Computed values

Q: What does PET-OMAD-S (machine-learned potential) give for hcp Cd (P63/mmc) (-4.5% biaxial strain in the (0001) plane, other dimensions held) (remark: without LO-TO splitting)?
A: The highest zone-center phonon frequency is 128 cm⁻¹.

Q: What does MACE-MPA-0 (machine-learned potential) give for Ba$_{2}$ScNbSe$_{6}$ (Fm$\bar{3}$m) (remark: without LO-TO splitting)?
A: The highest zone-center phonon frequency is 235 cm⁻¹.

Q: What does PBEsol give for GaAl5P3As3 (P3m1) (+2% biaxial strain in the (0001) plane, other dimensions held) (remark: without LO-TO splitting)?
A: The highest zone-center phonon frequency is 440 cm⁻¹.

Q: What does SevenNet-l3i5 (machine-learned potential) give for Bi2TiAlO6 (P4/mmm) (remark: without LO-TO splitting)?
A: The highest zone-center phonon frequency is 718 cm⁻¹.

Task: estimate the PBE result for wurtzite CdS (P63mc) (+6.75% shear strain between [0001] and [1-100]) (remark: without LO-TO splitting).
Answer: highest zone-center phonon frequency 279 cm⁻¹
In experiments on CdS (F-43m), the highest zone-centre phonon is 246 cm⁻¹ (film, 4.1 nm, 100 K, in situ resonant Raman).

Task: estimate the SevenNet-0 (machine-learned potential) result for HgInAl (F$\bar{4}$3m) (remark: without LO-TO splitting).
Answer: highest zone-center phonon frequency 115 cm⁻¹

Task: estimate the WC result for MgZnSeTe (Pmm2) (+1.5% biaxial strain in the (001) plane, other dimensions held) (remark: without LO-TO splitting).
Answer: highest zone-center phonon frequency 276 cm⁻¹

Q: What does PBE give for BeCd$_{2}$S$_{2}$Se (P3m1) (remark: without LO-TO splitting)?
A: The highest zone-center phonon frequency is 576 cm⁻¹.

Q: What does CHGNet 0.3.0 (machine-learned potential) give for BiMn2AsO6 (R3) (remark: without LO-TO splitting)?
A: The highest zone-center phonon frequency is 614 cm⁻¹.

Task: estimate the PBE result for Au$_{2}$GeP$_{2}$ (Cmcm) (on the lattice of Au2PbP2) (remark: without LO-TO splitting).
Answer: highest zone-center phonon frequency 498 cm⁻¹

Task: estimate the EAM (force field) result for D022 TaAl$_{3}$ (I4/mmm) (+1% uniaxial strain along [001]) (remark: without LO-TO splitting).
Answer: highest zone-center phonon frequency 280 cm⁻¹

Task: estimate the PET-OMat-S (machine-learned potential) result for Pb2WMoO8 (I-4) (remark: without LO-TO splitting).
Answer: highest zone-center phonon frequency 854 cm⁻¹

Q: What does PET-MAD-S 1.6 (machine-learned potential) give for GeSc$_{2}$Te$_{4}$ (I$\bar{4}$m2) (remark: without LO-TO splitting)?
A: The highest zone-center phonon frequency is 219 cm⁻¹.

Task: estimate the SevenNet-0 (machine-learned potential) result for ZrSn2HfO8 (I-4) (remark: without LO-TO splitting).
Answer: highest zone-center phonon frequency 690 cm⁻¹

Task: estimate the PET-OMat-S (machine-learned potential) result for FePdPtNi (Pmmm) (remark: without LO-TO splitting).
Answer: highest zone-center phonon frequency 224 cm⁻¹

Task: estimate the GFN1-xTB (tight binding) result for CaF2-type CoSi$_{2}$ (at 6 GPa) (remark: without LO-TO splitting).
Answer: highest zone-center phonon frequency 366 cm⁻¹

Task: estimate the LDA result for CuAu-ordered AgInSe$_{2}$ (-1.5% biaxial strain in the (110) plane) (remark: without LO-TO splitting).
Answer: highest zone-center phonon frequency 208 cm⁻¹
Experimentally, unstrained AgInSe2 (I-42d) has a highest zone-centre phonon of 219 cm⁻¹ (single crystal, polarised far-infrared reflectivity at room temperature).

Q: What does PET-MAD-S 1.6 (machine-learned potential) give for AuHgPbSb2 (Cm) (remark: without LO-TO splitting)?
A: The highest zone-center phonon frequency is 168 cm⁻¹.

Q: What does PBEsol give for orthorhombic BaTiO$_{3}$ (+2.4% biaxial strain in the (001) plane) (remark: without LO-TO splitting)?
A: The highest zone-center phonon frequency is 508 cm⁻¹.
Experiment gives unstrained BaTiO3 (Amm2) a highest zone-centre phonon of 532 cm⁻¹ (Raman scattering).

Task: estimate the CHGNet 0.3.0+D3(BJ) (machine-learned potential) result for InS (C2/m) (remark: doubtful: it relaxed to a cell whose proportions differ from the given one's by over 8%; without LO-TO splitting).
Answer: highest zone-center phonon frequency 178 cm⁻¹
In the lab, InS (Pnnm) shows a highest zone-centre phonon of 317.6 cm⁻¹ (single crystal, 300 K, Raman scattering).

Q: What does SevenNet-0 (machine-learned potential) give for YScO$_{3}$ (R32) (remark: without LO-TO splitting)?
A: The highest zone-center phonon frequency is 592 cm⁻¹.

Q: What does LDA give for Sc$_{2}$AgCu (P4mm) (remark: without LO-TO splitting)?
A: The highest zone-center phonon frequency is 237 cm⁻¹.

Task: estimate the r2SCAN result for an isolated sheet of NbTeSe (remark: without LO-TO splitting).
Answer: highest zone-center phonon frequency 262 cm⁻¹

Task: estimate the r2SCAN result for MgHgSeTe (R3m) (-1.5% uniaxial strain along [1-100]) (remark: without LO-TO splitting).
Answer: highest zone-center phonon frequency 249 cm⁻¹

Q: What does PET-MAD-S 1.6 (machine-learned potential) give for zinc-blende HgSe (F-43m) (+2.4% biaxial strain in the (111) plane, other dimensions held) (remark: without LO-TO splitting)?
A: The highest zone-center phonon frequency is 99 cm⁻¹.
When unstrained HgSe (F-43m) is measured, the highest zone-centre phonon is 133 cm⁻¹ (90 K, Raman scattering).

Q: What does LDA give for BN (Fmm2) (remark: without LO-TO splitting)?
A: The highest zone-center phonon frequency is 1419 cm⁻¹.
In experiments on BN (hexagonal, AA' stacking, P63/mmc), the highest zone-centre phonon is 1366 cm⁻¹ (Raman spectroscopy).

Task: estimate the PET-MAD-S 1.6 (machine-learned potential) result for HgS (P6$_{3}$mc) (+0.75% biaxial strain in the (0001) plane) (remark: without LO-TO splitting).
Answer: highest zone-center phonon frequency 274 cm⁻¹
As measured, unstrained HgS (P3121) has a highest zone-centre phonon of 342 cm⁻¹ (Raman and infrared spectroscopy).

Q: What does PBEsol give for ilmenite-type LiNbO3 (R-3) (-2.4% biaxial strain in the (0001) plane) (remark: without LO-TO splitting)?
A: The highest zone-center phonon frequency is 795 cm⁻¹.
Experiment gives unstrained LiNbO3 (R-3) a highest zone-centre phonon of 738 cm⁻¹ (powder, Raman scattering).

Q: What does MACE-MPA-0+D3(BJ) (machine-learned potential) give for Ga$_{3}$AlAs$_{4}$ (P3m1) (remark: without LO-TO splitting)?
A: The highest zone-center phonon frequency is 345 cm⁻¹.

Task: estimate the SevenNet-l3i5 (machine-learned potential) result for Co$_{2}$RhNiP$_{2}$ (P$\bar{6}$2m) (remark: without LO-TO splitting).
Answer: highest zone-center phonon frequency 462 cm⁻¹

Task: estimate the PET-OMat-S (machine-learned potential) result for Co6HfSiGe5 (P6mm) (remark: without LO-TO splitting).
Answer: highest zone-center phonon frequency 401 cm⁻¹

Q: What does SevenNet-l3i5 (machine-learned potential) give for BiAl3O6 (Cm) (remark: without LO-TO splitting)?
A: The highest zone-center phonon frequency is 753 cm⁻¹.